Compound & Space group & Case & Theory & Remark & top zone-centre optical mode [1/cm] & experimental value \\
\hline
TiFe$_2$Cr & P4/mmm, No. 123 & - & MACE-MPA-0 (machine-learned potential) & without LO-TO splitting & 276 & - \\
Li$_2$CaGeSe$_2$S$_2$ & Fmm2, No. 42 & - & GGA-PBEsol & without LO-TO splitting & 391 & - \\
Mo$_3$Ag$_2$Cu$_3$ & Amm2, No. 38 & - & PET-MAD-S 1.6 (machine-learned potential) & without LO-TO splitting & 287 & - \\
AlB2-type magnesium diboride & - & under uniaxial strain of +1.5% in the [11-20] direction & GGA-PBEsol & without LO-TO splitting & 689 & - \\
Y2CoZnC & P4/mmm & - & PET-OMat-S (machine-learned potential) & without LO-TO splitting & 788 & - \\
In2Ga3N5 & Imm2 & - & r²SCAN & without LO-TO splitting & 676 & - \\
NbSe2I2 & C2/m & - & r2SCAN+D3(BJ) & without LO-TO splitting & 341 & - \\
CrPb$_2$ & P6$_4$22, No. 181 & - & PET-OMat-S (machine-learned potential) & without LO-TO splitting & 95 & - \\
NaBiZr$_2$O$_6$ & Imm2, No. 44 & - & r²SCAN & without LO-TO splitting & 775 & - \\
Cs$_2$CaTe$_2$ & Ibam, No. 72 & - & PET-OMAD-S (machine-learned potential) & without LO-TO splitting & 236 & - \\
sphalerite-type cadmium telluride & - & +1.12% shear deformation between [001] and [110] & r²SCAN & without LO-TO splitting & 136 & unstrained CdTe (F-43m): highest zone-centre phonon 141 cm⁻¹ (Raman scattering) \\
Rb$_2$PdOSe & Imm2, No. 44 & +1.8% shear deformation between [010] and [001] & r²SCAN & without LO-TO splitting & 417 & - \\
zinc zirconate & R-3, No. 148 & - & rigid-ion Morse (force field) & without LO-TO splitting & 787 & - \\
CuAgGaBO$_4$ & I-4, No. 82 & - & MACE-MPA-0 (machine-learned potential) & without LO-TO splitting & 816 & - \\
ordered Si$_{0.5}$Sn$_{0.25}$Ge$_{0.25}$ & Cc, No. 9 & under uniaxial strain of -2% in the [001] direction & r²SCAN & without LO-TO splitting & 496 & - \\
InGa$_2$BSb$_4$ & Pm, No. 6 & - & r²SCAN & without LO-TO splitting & 484 & - \\
ScInS$_2$ & P6$_3$/mmc, No. 194 & - & LDA & without LO-TO splitting & 372 & - \\
LiSr$_2$AgO$_4$ & P4/mmm, No. 123 & under uniaxial strain of +1.5% in the [001] direction & AM05 & without LO-TO splitting & 572 & - \\
VRu$_2$Zn & P4/mmm, No. 123 & under 12 GPa pressure & GGA-PBEsol & without LO-TO splitting & 277 & - \\
α-Sn & Fd-3m & -1% biaxial strain in the (110) plane & GFN1-xTB (tight binding) & without LO-TO splitting & 219 & Sn (diamond cubic (alpha-Sn), Fd-3m): highest zone-centre phonon 198 cm⁻¹ (film, 300 K, Raman spectroscopy) \\
MoNbS$_2$Se$_2$ & P-6m2, No. 187 & - & r2SCAN+D3(BJ) & without LO-TO splitting & 401 & - \\
BaPdInSi2 & I4mm & - & GGA-PBEsol & without LO-TO splitting & 279 & - \\
YRu$_2$SiP & I4mm, No. 107 & with the lattice vectors of YFe$_2$SiP & HSE & without LO-TO splitting & 532 & - \\
SnGeSi$_2$O$_8$ & C2/m, No. 12 & - & r²SCAN & without LO-TO splitting & 879 & - \\
Pt$_3$Al & Pm-3m, No. 221 & biaxially strained by -1.2% in the (001) plane & r²SCAN & without LO-TO splitting & 224 & - \\
In5GaS8 & I-4 & +1% uniaxial strain along [110] & r²SCAN & without LO-TO splitting & 321 & - \\
CaLaIrIn & Amm2, No. 38 & - & HSE & without LO-TO splitting & 175 & - \\
Si2Ge3C & Imm2 & - & MACE-MPA-0 (machine-learned potential) & without LO-TO splitting & 484 & - \\
Mo2CoB2 & Immm & - & PET-OMAD-S (machine-learned potential) & without LO-TO splitting & 628 & - \\
Al$_8$N$_5$P$_3$ & P3m1, No. 156 & - & GGA-PBEsol & without LO-TO splitting & 775 & - \\
BaLaPd2P2 & P-3m1 & - & HSE & without LO-TO splitting & 264 & - \\
MgBeSn$_2$As$_4$ & I-4, No. 82 & - & GGA-PBEsol & without LO-TO splitting & 497 & - \\